Computed values

formula  space group  system  method  remark  result  measured
Ni₂CoFe₃  C2/m  +1% [001] uniaxial strain  PBE  -  near-Fermi-level density of states (DOS, window half-width ≈ 0.2 eV) 0.892 states/eV per atom; spin polarization ratio near the Fermi energy -60.40 %; largest local magnetic moment (spin contribution) 2.631 Bohr magnetons; E_strained − E_unstrained 0.773 meV atom⁻¹; uniaxial stress (+ tensile, − compressive) 2.075 GPa  -
Nb3Co3Ge2Si  P-62m  -  PBE  -  near-Fermi-level density of states (DOS, window half-width ≈ 0.2 eV) 0.690 states/eV per atom; spin polarization ratio near the Fermi energy 11.15 %; largest local magnetic moment (spin contribution) 0.489 Bohr magnetons  -
HfHgGa  P-6m2  -  PET-OMAD-S (machine-learned potential)  -  Voigt–Reuss–Hill shear modulus 40.92 GPa; VRH Young's modulus 109.9 GPa; elastic stiffness coefficient c11 162.8 GPa; elastic stiffness coefficient c12 112.0 GPa; elastic stiffness coefficient c13 83.62 GPa; elastic stiffness coefficient c33 164.7 GPa  -
gamma-TiCu  P4/nmm  +1.5% uniaxial strain along [110]  EAM (force field)  -  cell volume per atom 14.9 Å3/atom  unstrained TiCu (P4/nmm): volume = 14.22 Å³/atom (diffraction)
ordered Sn₀.₃₇₅Ge₀.₃₇₅Si₀.₂₅  P3m1  -  PET-OMat-S (machine-learned potential)  -  lowest optical-branch frequency at the BZ center (negative for an imaginary mode) 29.43 cm^-1  -
ZnSeO4  Pnma  -  BLYP  -  cell volume per atom 13.5 Å3/atom  -
CuAgS  Cmcm  -1.2% [100] uniaxial strain  PBEsol  -  E_strained − E_unstrained 0.597 meV atom⁻¹; uniaxial stress (+ tensile, − compressive) -0.873 GPa  -
RbCdSb  P4/nmm  +1.2% biaxial strain in the (001) plane  PET-OMAD-S+D3(BJ) (machine-learned potential)  without LO-TO splitting  highest phonon wavenumber at q = 0 (without LO–TO splitting) 145 cm^-1  -
Rb₄NCl  C2/m  -  PET-OMat-S (machine-learned potential)  doubtful: it relaxed to a cell whose proportions differ from the given one's by over 8%  cell volume per atom 53.3 Å3/atom  -
CaCu5-type Co₅La  -  -  revTPSS  -  magnetic moment per atom 1.22 Bohr magnetons per atom  saturation moment per atom = 1.41 μB (4.2 K, magnetization)
CdPbSe₂  R-3m  -  PBE  -  orientationally averaged effective hole mass (harmonic average) 0.421 m₀  -
GaSb-I  -  -  PBE+D3(BJ)  -  cell volume per atom 29.2 Å3/atom  -
CdSnSSe  -  2D form, -1.6% in-plane biaxial strain  PET-OMat-S (machine-learned potential)  without LO-TO splitting  highest phonon wavenumber at q = 0 (without LO–TO splitting) 261 cm^-1  -
Co₃IrSi₄  R3  uniaxial [0001] strain of +2%, laterally clamped  SevenNet-0 (machine-learned potential)  -  E_strained − E_unstrained 4.448 meV atom⁻¹; uniaxial stress (+ tensile, − compressive) 5.864 GPa  -
PtSnSe₄  P2/m  in the unit cell of TiPtSe₄  PBE+D3(BJ)  -  calculated band gap 0.00 eV  -
InZnScO₄  R3m  -  r2SCAN+rVV10  -  calculated band gap 2.27 eV  -